compound	space group	case	method	result	lab value
Nb4CuSi	P4/mcc	-	r²SCAN	magnetic moment per atom 0.00 μ_B/atom	-
Sc2BiO	P4/nmm	-	isotropic Eliashberg theory in r²SCAN	isotropic Eliashberg Tc (r2SCAN) 0.2 K	-
Y11Mg9Ni4	Cmmm	-	r²SCAN	B0 51 GPa	-
MgZn4Te5	I-4	-	HSE06	magnetic moment per atom 0.00 μ_B/atom	-
orthorhombic AlMn₅	Cmmm	-	r²SCAN	second-highest principal plasma energy divided by the highest 1; α_sol (flat surface) 43 %; luminous transmittance in daylight (10 nm film) 25 %; −ε1/ε2 at 633 nm 0.02; reflectance at 633 nm 54 %; difference in reflectivity between polarization directions at a wavelength of 633 nm 0 points	-
B2 ScIr	Pm-3m	-	revTPSS	enthalpy of formation -0.97 eV atom⁻¹	formation enthalpy = -179.4 kJ/mol (powder, direct synthesis calorimetry)
orthorhombic cobalt monoboride	Pnma	-	r²SCAN	ω_max(Γ) without LO-TO splitting 735 cm-1; minimum optical vibrational frequency 202 cm-1; RMS phonon frequency 449.9 cm-1	-
rutile tin dioxide	P4₂/mnm	-	r²SCAN	mean atomic volume 12.1 Å^3/atom	volume = 11.91 Å³/atom (diffraction)
trigonal As₂TeY₃	P3̄m1	-	the Boltzmann equation for a metal (r²SCAN, scaled by Ziman's formula, with PBEsol's spin-orbit correction)	electrical resistivity due to phonon scattering at 77 K in the Ziman approximation, using r2SCAN with any correction for spin-orbit interaction 3.02 μΩ cm	-
MoGe2	Pnma	(101) surface	r²SCAN+rVV10	surface energy σ 2.12 J/m^2	-
orthorhombic N₄TiZr₃	Cmmm	-	r²SCAN	mean atomic volume 11.5 Å^3/atom	-
orthorhombic BFMg₂O₃	Pnma	-	PBEsol	clamped-ion dielectric permittivity ε(∞) 2.69; frequency of the softest optical mode at the Brillouin-zone center 96 cm-1; maximum zone-center phonon frequency with LO-TO splitting 1437 cm-1	-
InGeSe	R-3m	-	vdW-DF3-opt2	mean atomic volume 27.7 Å^3/atom	-
Mo5Mn	P4/mmm	-	r²SCAN	shear modulus μ 102 GPa; tensile modulus 266 GPa	-
CaSn2P2	P63/mmc	-	HSE06	computed energy gap 0.79 eV	-
tetragonal AgAlTe₄Zn₂	I4̄2m	-	AMSET (on r²SCAN's bands)	electron drift mobility in the photodiode 604.8 cm²/Vs; photodiode hole mobility μh 82.9 cm²/Vs	-